Computed values

When TiRh₂Al₅ (P2/m, No. 10) is calculated with DFT-r2SCAN, the mean density of states in a window of roughly ±0.2 eV centred on E_F is 0.465 states/eV per atom.
When Au₂HgSiS₃Se (Cm, No. 8) is calculated with DFT-HSE06, the calculated electronic band gap is 1.57 eV.
When β-indium monoselenide (P = 1 GPa) is calculated with HSE06+D3, the V/N is 28.9 Å3/atom.
We ran rVV10 on UCo₆Ge₆ (P6/mmm, No. 191) and found that its magnetic moment per atom is 0.20 μ_B/atom.
When Li2Ga2O3Te (C2) is calculated with DFT (LDA), the average electron effective mass is 0.36 m_e.
We ran DFT-HSE06 on Mg₄BC (P-3m1, No. 164) (P-3m1 chemical order, 0% hetero-pairs) (remark: doubtful: it includes the strain energy of another functional's geometry) and found that its total energy with respect to the P3m1-ordered phase is 214.3 meV atom⁻¹.
When Ti₄IrCo (P4/mmm, No. 123) (shear strain of +2.4% between the [100] and [001] directions) is calculated with DFT-r2SCAN (remark: doubtful), the largest local magnetic moment (spin contribution) is 1.105 μ_B.
When Ta₆AlGaP (P-6, No. 174) is calculated with DFT-r2SCAN, the mean density of states in a window of roughly ±0.2 eV centred on E_F is 0.481 states/eV per atom.
We ran DFT (LDA) on Cd₂Zn₅S₇ (R3m, No. 160) and found that its average electron effective mass is 0.16 m_e.
When CsMg₂Hg₂As₃ (Pmmm, No. 47) is calculated with DFT-HSE06, the calculated minimum direct energy gap is 0.655 eV.
When chalcopyrite silver indium selenide (biaxially strained by +1% in the (110) plane) is calculated with LAK, the E(ε) − E(0) is 1.206 meV atom⁻¹ and the average in-plane stress (σ_xx + σ_yy)/2 (tensile > 0) is 0.718 GPa.
We ran DSH on 1T-PtS2 (P-3m1) and found that its calculated minimum direct energy gap is 1.556 eV.
We ran DFT-PBEsol on V3FeCo4 (I4/mmm) and found that its unit-cell parameter a is 3.535 angstrom, its unit-cell edge length c is 13.95 angstrom, its ρ_calc is 8.469 g/cc, its average nearest-neighbour interatomic distance is 2.458 angstrom, its d_min(Co–first shell) is 2.449 angstrom and its longest Co bond length in the first coordination shell is 2.549 angstrom.
We ran DFT-HSE06 on NiAs-type niobium monosulfide (P6₃/mmc, No. 194) (P = 7.5 GPa) and found that its calculated electronic band gap is 0.00 eV.
When Au₃AlSbBi (P2₁/m, No. 11) is calculated with PET-MAD-S 1.6 (machine-learned potential) (remark: doubtful: it relaxed to a cell whose proportions differ from the given one's by over 8%), the formation energy per atom is -0.08 eV per atom.
When Zr3Ga4 (Immm) is calculated with SOGGA11, the V/N is 19.6 Å3/atom.
When Sc₄ZrHg (P4/mmm, No. 123) is calculated with PET-OMat-S (machine-learned potential), the formation energy per atom is -0.11 eV per atom.
When ordered CoGa₀.₈Al₀.₂ (P4/mmm, No. 123) (uniaxially strained by -1.5% along [110]) is calculated with r2SCAN+rVV10, the E(ε) − E(0) is 2.253 meV atom⁻¹ and the applied uniaxial stress (σ > 0 for tension) is -4.056 GPa.
When Zr2B3 (Cmcm) (+1% uniaxial strain along [001]) is calculated with r2SCAN+SOC, the calculated electronic band gap is 0.00 eV.
When Ge₃Bi₂Te₆ (R3m, No. 160) is calculated with r2SCAN+rVV10, the unit-cell parameter a is 4.239 angstrom, the unit-cell edge length c is 64.69 angstrom, the ρ_calc is 6.933 g/cc, the average nearest-neighbour interatomic distance is 2.935 angstrom, the d_min(Ge–first shell) is 2.810 angstrom and the longest Ge bond length in the first coordination shell is 2.819 angstrom. Measurements on Ge3Bi2Te6 (R3m) find a = 4.273 Å (powder X-ray diffraction) and a density of 7.15 g/cm³ (directly measured density).
When arsenic monosulfide (AsS) (C2/c, No. 15) (P = 4.5 GPa) is calculated with HSE06+D3(BJ), the calculated electronic band gap is 1.50 eV. In experiments on AsS (realgar, P21/c) at ambient pressure, the optical gap is 2.4 eV (photoconductivity).
When Ca₂YS₃ (P-3m1, No. 164) is calculated with HISS, the V/N is 22.1 Å3/atom.
When Mg₂RuIn (P6₃/mmc, No. 194) is calculated with PET-OMAD-S (machine-learned potential), the G_VRH is 29.45 GPa, the isotropic Young's modulus in the Voigt–Reuss–Hill (VRH) scheme is 79.00 GPa, the elastic stiffness constant C11 is 146.8 GPa, the elastic stiffness constant C12 is 100.6 GPa, the elastic stiffness constant C13 is 41.69 GPa and the elastic stiffness constant C33 is 113.2 GPa.
We ran DFT-HSE06 on NbFe₆Ge₄Si₂ (P6/mmm, No. 191) and found that its magnetic moment per atom is 0.00 μ_B/atom.